[r2SCAN+rVV10] TaNi14Ga [P4/mmm], Pd atom occupying a Ni lattice site (Pd_Ni) (site 1 of 5), 1/28 substitution: density of states within about 0.4 eV of the Fermi level = 0.991 states/eV per atom, spin polarisation near the Fermi level = -61.63 %, net spin moment of the cell = 12.4 μB, largest spin moment on one atom = 0.948 μB
[DD-r2SCANH] RbAu2AsS4 [I222]: calculated widest gap near the Fermi level = 2.657 eV, calculated gap between filled and empty levels = 2.657 eV
[AM05] YPt3Ni2 [P6/mmm], neutral H interstitial, 36-atom cell, from the pure elements (remark: doubtful: it includes the strain energy of another functional's geometry): formation energy = 0.38 eV
[r²SCAN] Fe4Ir7Ni [P-3m1], Ru atom occupying a Fe lattice site (Ru_Fe) (site 1 of 2), 6.25% Ru doping (remark: doubtful): density of states within about 0.4 eV of the Fermi level = 0.898 states/eV per atom, spin polarisation near the Fermi level = 0.03 %, largest spin moment on one atom = 3.084 μB
[mTASK] Li2O [P4_2/mnm], (001) face, film thickness 4.6 Å (remark: doubtful: the result may have an error that comes from the set-up or the analysis): calculated band gap = 4.49 eV [observed: bulk Li2O (Fm-3m): optical gap = 6.6 eV (optical absorption)]
[HSE06] Cs2ReFBr5 [I4mm], (100) face, film thickness 11.2 Å (remark: not the ground state): magnetic moment = 0.33 μB/atom
[HSE06] BaSr3Sn2Te6 [P1]: density = 5.170 g/cm³, mean distance to the nearest neighbour = 3.162 Å, lattice constant a = 6.726 Å, lattice constant b = 8.178 Å, lattice constant c = 9.450 Å, mean distance from Ba to its 6 nearest neighbours = 3.421 Å
[PBEsol] Hf3TaNb2C6 [C2/m]: formation energy = -0.86 eV/atom
[r2SCAN+SOC] Y4Po3Te [Pm-3m]: formation energy = -1.13 eV/atom
[PBEsol] Ta2Nb3Te4 [Cm]: formation energy = -0.32 eV/atom
[TM] NiGa4Al [I4/mcm], In atom occupying a Ga lattice site (In_Ga), 1/16 substitution (remark: doubtful): density of states within about 0.4 eV of the Fermi level = 0.234 states/eV per atom
[r²SCAN] CrB-type ZrSi, Ti atom occupying a Zr lattice site (Ti_Zr), 1/12 substitution: substitution energy = 0.62 eV
[r2SCAN+D3(BJ)] VB2F8 [C2/m], neutral B vacancy (Vac_B), vs. pure elements, 33 atoms/cell: formation energy = 3.14 eV
[PBEsol] LuCoH3 [Cmcm]: lowest optical phonon at the zone centre (negative if imaginary) = 96.85 cm⁻¹
[HISS] V3PtN [Pm-3m], C atom occupying a N lattice site (C_N), 1/7 substitution (remark: doubtful: the cell isn't fully relaxed): density of states within about 0.4 eV of the Fermi level = 0.463 states/eV per atom
[MACE-MPA-0 (machine-learned potential)] Sc2AuAg3 [P4mm], Pb atom occupying an Ag lattice site (Pb_Ag) (next to 5 Ag and 5 Sc), 1/12 substitution: substitution energy = 0.68 eV
[PBEsol] KAgSe [P4/nmm], neutral Ag vacancy (V_Ag), vs. pure elements, 24 atoms/cell: formation energy = 0.54 eV
[r²SCAN] WMo10 [C2/m], (100) face, film thickness 14.3 Å: density of states within about 0.2 eV of the Fermi level = 0.687 states/eV per atom
[HSE06] PtCu2 [P-3m1], (10-10) face, film thickness 6.9 Å: calculated band gap = 0.00 eV
[HSEsol] δ-Pd2Al3: density of states within about 0.4 eV of the Fermi level = 0.193 states/eV per atom
[PBEsol+D3(BJ)] InS, 2D slab: electron affinity = 4.43 eV
[MACE-MPA-0 (machine-learned potential)] Mg2IrAl3 [P6_3/mmc]: shear modulus (Hill average) = 56.15 GPa, Young's modulus (Hill average) = 140.7 GPa, elastic constant C11 = 147.0 GPa, elastic constant C12 = 54.21 GPa, elastic constant C13 = 62.18 GPa, elastic constant C33 = 222.2 GPa
[PBEsol] Mg2Cd3S3Se2 [Imm2], (100) face, film thickness 4.2 Å: electron affinity = 3.66 eV
[GAM] Ni2AuZn [Pmmn], (100) face, film thickness 10.6 Å (remark: doubtful: it includes the strain energy of another functional's geometry): surface energy = 1.22 J/m2
[BEEF-vdW] Ba2Ru2AsP [Imma]: calculated band gap = 0.00 eV
[r2SCAN+rVV10] Pt5Pd2Zn [Pbam]: density of states within about 0.4 eV of the Fermi level = 1.038 states/eV per atom
[PBEsol] ZrRh8Sb2 [Immm], neutral Zr interstitial, 33-atom cell, from the pure elements: formation energy = -2.95 eV
[SG4] RuCu3Al6 [P3m1]: density of states within about 0.4 eV of the Fermi level = 0.222 states/eV per atom
[r²SCAN] TiTaSn [I4/mmm], (001) face, film thickness 7.3 Å: density of states within about 0.2 eV of the Fermi level = 0.694 states/eV per atom
[MACE-MPA-0 (machine-learned potential)] Sr6ZrO8 [Fm-3m]: shear modulus (Hill average) = 52.29 GPa, Young's modulus (Hill average) = 128.5 GPa, elastic constant C11 = 147.9 GPa, elastic constant C12 = 44.51 GPa, elastic constant C44 = 52.66 GPa, Poisson's ratio (Hill average) = 0.229
[r²SCAN] WC-type ZrSe: shear modulus (Hill average) = 78.73 GPa, Young's modulus (Hill average) = 195.4 GPa, elastic constant C11 = 188.3 GPa, elastic constant C12 = 77.31 GPa, elastic constant C13 = 91.52 GPa, elastic constant C33 = 248.1 GPa
[r2SCAN+rVV10] CoCuAl [P2_1/m], (100) face, film thickness 11.5 Å: density of states within about 0.2 eV of the Fermi level = 0.454 states/eV per atom, spin polarisation near the Fermi level = -32.61 %, largest spin moment on one atom = 1.810 μB